Simulation summary

formula	symmetry	case	functional	remark	calculated band gap [eV]	experiment
LuScH2Br4	P-62m	-	DD-r²SCANH	-	4.67	-
F	I4/m	at 8 GPa	DSH	-	11.36	-
triclinic C<sub>10</sub>H<sub>7</sub>N<sub>3</sub>	P-1, No. 2	-	HSE12s	-	3.07	-
rhombohedral YCr<sub>2</sub>AlO<sub>6</sub>	R3, No. 146	R3 ordering, 50% unlike pairs	PBEsol	not the ground state	1.39	-
cubic BiTe	Fm-3m, No. 225	biaxially strained by -0.75% in the (001) plane	PBEsol	-	0.00	-
tetragonal PtCo<sub>3</sub>Al<sub>4</sub>	P4/mmm, No. 123	ε_[110] = +0.75%, uniaxial	PBEsol	-	0.00	-
monoclinic Cd<sub>5</sub>Sn<sub>2</sub>S<sub>7</sub>	C2/m, No. 12	at 2 GPa	HSE06	-	0.38	-
Ca3WO6	Fm-3m	at 3 GPa	r²SCAN	-	3.25	Ca3WO6 (P21/c) at ambient pressure: band gap 3.6 eV (powder, diffuse reflectance)
hexagonal GeSb4Te7	P-3m1	+2.25% shear strain between [11-20] and [1-100]	r²SCAN+rVV10	-	0.25	GeSb4Te7 (amorphous): optical gap 0.5 eV (film, optical transmission)
tetragonal Pt<sub>2</sub>NiAl<sub>3</sub>	P-4m2, No. 115	-	HSE06	-	0.00	-
tetragonal AgAlZrTe<sub>4</sub>	I-4, No. 82	-	SOGGA11-X	-	3.17	-
V2GaC	P63/mmc	-2.4% biaxial strain in the (10-10) plane	HSEsol	-	0.00	-
LiNiI4	P2/m	-	r²SCAN+rVV10	-	0.00	-
trigonal CoAu<sub>2</sub>In<sub>2</sub>	P3m1, No. 156	-	HSE06	-	0.00	-
MgSnO3	P4mm	-	PBE0	-	3.54	MgSnO3 (phase not stated): optical gap 3.38 eV (film, direct allowed, spray-deposited from 1:1 Mg:Sn solution, annealed at 500 C, Tauc plot)
rhombohedral Au<sub>2</sub>SnBi	R-3m, No. 166	-	rMS-RPBEl	-	0.00	-
1T-PtS<sub>2</sub>	-	+2.25% [11-20]/[0001] shear strain	HSE06+D3	-	1.30	unstrained PtS2 (P-3m1): band gap 0.95 eV (layer-type structure)
Sb<sub>2</sub>Te<sub>3</sub>	-	sheet	PBE0@PBE	-	1.66	-
rhombohedral Sn<sub>8</sub>Si<sub>7</sub>C	R3m, No. 160	at 2 GPa	r²SCAN	-	0.00	-
tetragonal Sr<sub>2</sub>Ti<sub>2</sub>Sb<sub>2</sub>OF<sub>2</sub>	I4/mmm, No. 139	-	AM05	-	0.00	-
GaBiS4	Cmmm	-	r²SCAN	-	0.00	-
monoclinic C<sub>2</sub>H<sub>6</sub>Se<sub>6</sub>	P2<sub>1</sub>/c, No. 14	-	HSE06+D3(BJ)	-	0.95	-
monoclinic TaTiVZrS<sub>8</sub>	P2/m, No. 10	-	SOGGA11	-	0.00	-
monoclinic Ca<sub>4</sub>HfPtO<sub>8</sub>	P2/m, No. 10	biaxially strained by -1.5% in the (010) plane	HSE06	-	2.92	-
cubic BaSrCeFeO<sub>6</sub>	F-43m, No. 216	-	TM	-	0.00	-
trigonal BaZn<sub>2</sub>As<sub>2</sub>	P-3m1, No. 164	biaxially strained by +2% in the (0001) plane	r²SCAN-L	-	0.24	unstrained BaZn2As2 (tetragonal ThCr2Si2-type (beta), I4/mmm): band gap 0.23 eV (ceramic, four-probe dc conductivity)
B20 NiSi	P2<sub>1</sub>3, No. 198	-	r²SCAN	-	0.00	NiSi (Pnma): band gap 0 eV (metallic, no gap)
tetragonal Cs<sub>5</sub>AuO<sub>2</sub>Te	P4/mmm, No. 123	ε_[001] = -1.5%, uniaxial	HSE06	-	2.21	-
rutile-type PdF2	P42/mnm	-	HSE06	doubtful: a missing or small moment may come from starting with too little spin, or none	0.00	-
triclinic C<sub>10</sub>H<sub>16</sub>N<sub>2</sub>O<sub>2</sub>	P-1, No. 2	at 1 GPa	GW (G₀W₀@PBEsol)	-	5.13	-
C6N6O3	P21	at 2 GPa	PBE0	-	4.38	-
rhombohedral Ba₂LaRuO₆	R3̄	+1.6% axial strain along [11̄00] at fixed cross-section	HSE06	-	2.23	-